How well do first-principles methods describe Rb5Li6B11O22 (C2)?

Volume
- calculated, optB88-vdW: 12.42 Å³/atom
- calculated, PBE0: 12.51 Å³/atom
- calculated, HSE06: 12.53 Å³/atom
- calculated, r²SCANh: 12.3 Å³/atom
- calculated, LAK: 12.35 Å³/atom
- calculated, r²SCAN+rVV10: 12.14 Å³/atom
- calculated, PBEsol: 12.4 Å³/atom
- calculated, vdW-DF-cx: 12.51 Å³/atom
- calculated, r²SCAN: 12.37 Å³/atom
- calculated, LDA: 11.71 Å³/atom
- calculated, vdW-DF3-opt2: 12.32 Å³/atom
- calculated, MS2: 12.36 Å³/atom
- calculated, PBE: 12.9 Å³/atom
- calculated, vdW-DF2: 12.93 Å³/atom
- lab: 12.34 Å³/atom (153 K, diffraction)